crystal  symmetry  system  theory  remark  result  measured
tetragonal strontium palladium zinc germanide Sr2Pd4ZnGe3  No. 115  -  WC  -  electronic DOS in a window of about ±0.2 eV centered on the Fermi energy 0.515 states/eV per atom  -
orthorhombic intermetallic PdSn3  No. 59  +1% biaxial strain parallel to (001)  TASK  doubtful: the k-mesh, or the interpolation on it, may be too coarse  electronic DOS in a window of about ±0.2 eV centered on the Fermi energy 0.406 states/eV per atom  -
trigonal intermetallic CuAgNiSn2  No. 156  -  r2SCAN  -  electronic DOS in a window of about ±0.2 eV centered on the Fermi energy 0.311 states/eV per atom  -
rhombohedral ordered Y2AgIn0.5Ga0.5  No. 166  -  PBEsol  -  electronic DOS in a window of about ±0.2 eV centered on the Fermi energy 0.877 states/eV per atom  -
tetragonal intermetallic BaMg2LaCu  No. 123  -  N12-SX  -  electronic DOS in a window of about ±0.2 eV centered on the Fermi energy 0.543 states/eV per atom  -
Pd2FeCo  Imm2  on the lattice of Mn2FeCo  HSE06  -  electronic DOS in a window of about ±0.2 eV centered on the Fermi energy 0.326 states/eV per atom; degree of spin polarisation around EF -48.48 %; largest local spin magnetic moment μ_spin 3.264 μ_B  -
orthorhombic intermetallic Ta2CuCo3Ni2  No. 65  -  PBEsol  -  electronic DOS in a window of about ±0.2 eV centered on the Fermi energy 0.359 states/eV per atom; arithmetic mean of the Voigt and Reuss shear moduli 120.2 GPa; aggregate Young's modulus Y (VRH) 310.5 GPa; Poisson's ratio (Voigt–Reuss–Hill average) 0.291; polycrystalline longitudinal sound velocity 5.695 km s⁻¹; S-wave velocity of the polycrystalline material 3.091 km s⁻¹  -
PuGa  R-3m  -  WC  not the ground state  electronic DOS in a window of about ±0.2 eV centered on the Fermi energy 2.305 states/eV per atom; average vF 2.081 10⁵ m/s; degree of spin polarisation around EF 63.37 %; largest local spin magnetic moment μ_spin 3.942 μ_B  -
cubic barium bismuth oxide Ba3BiO  No. 221  +1% biaxial strain parallel to (111)  HSE06  -  electronic DOS in a window of about ±0.2 eV centered on the Fermi energy 0.492 states/eV per atom  -
rhombohedral zirconium aluminum boride Zr5Al2B3  No. 166  -  HSE06  -  electronic DOS in a window of about ±0.2 eV centered on the Fermi energy 0.438 states/eV per atom  -
tetragonal intermetallic Sc2Pd3Ag  No. 99  -  LDA  -  electronic DOS in a window of about ±0.2 eV centered on the Fermi energy 0.594 states/eV per atom  -
cubic scandium titanium nitride Sc2Ti6N  No. 225  -1.5% strain applied along the [001] axis  optB86b-vdW  -  electronic DOS in a window of about ±0.2 eV centered on the Fermi energy 1.277 states/eV per atom  -
orthorhombic ordered Hf2In0.5Al0.5  No. 65  -  GAM  -  electronic DOS in a window of about ±0.2 eV centered on the Fermi energy 0.410 states/eV per atom  -
tetragonal intermetallic NiIn4Ag  No. 123  +1.5% biaxial strain parallel to (001)  LDA (VWN)  -  electronic DOS in a window of about ±0.2 eV centered on the Fermi energy 0.420 states/eV per atom  -
EuCo4P3  P4/mmm  -  r2SCAN  -  electronic DOS in a window of about ±0.2 eV centered on the Fermi energy 0.474 states/eV per atom; degree of spin polarisation around EF 19.04 %; arithmetic mean of the Voigt and Reuss shear moduli 83.07 GPa; aggregate Young's modulus Y (VRH) 206.1 GPa; second-order elastic constant C11 297.0 GPa; second-order elastic constant C12 103.8 GPa  -
tetragonal intermetallic CoAg2AuIn2  No. 115  -  PBEsol  -  electronic DOS in a window of about ±0.2 eV centered on the Fermi energy 0.424 states/eV per atom  -
hexagonal cobalt rhenium arsenide CoReAs2  No. 194  -  PBEsol  -  electronic DOS in a window of about ±0.2 eV centered on the Fermi energy 0.647 states/eV per atom; arithmetic mean of the Voigt and Reuss shear moduli 56.72 GPa; aggregate Young's modulus Y (VRH) 155.4 GPa; second-order elastic constant C11 221.8 GPa; second-order elastic constant C12 187.9 GPa; second-order elastic constant C13 161.6 GPa  -
Cr3C2  P4/mbm  -  OFR2  -  electronic DOS in a window of about ±0.2 eV centered on the Fermi energy 0.906 states/eV per atom  -
monoclinic intermetallic Sc3Ni4Zn2  No. 12  -  AM05  -  electronic DOS in a window of about ±0.2 eV centered on the Fermi energy 0.579 states/eV per atom  -
tetragonal uranium palladium arsenide UPdAs2  No. 129  -  r2SCAN-L  -  electronic DOS in a window of about ±0.2 eV centered on the Fermi energy 0.811 states/eV per atom; degree of spin polarisation around EF 61.86 %; largest local spin magnetic moment μ_spin 1.718 μ_B  ordered moment 1.69 μB (for U, 8.7 K, neutron diffraction)
tetragonal magnesium indium selenide Mg4InSe5  No. 139  -  HSE06  -  electronic DOS in a window of about ±0.2 eV centered on the Fermi energy 0.052 states/eV per atom  -
tetragonal GeIn2Te4  No. 119  -  LAK  -  electronic DOS in a window of about ±0.2 eV centered on the Fermi energy 0.470 states/eV per atom  -
orthorhombic copper tin telluride CuSn2Te3  No. 71  +1.2% strain applied along the [100] axis  PBEsol  -  electronic DOS in a window of about ±0.2 eV centered on the Fermi energy 0.382 states/eV per atom; energy difference ΔE with respect to the unstrained lattice 0.705 meV/atom; axial stress under uniaxial loading (tensile positive) 0.681 GPa  -
orthorhombic intermetallic V4Pd  No. 69  at a pressure of 12 GPa  r2SCAN+rVV10  -  electronic DOS in a window of about ±0.2 eV centered on the Fermi energy 1.095 states/eV per atom  -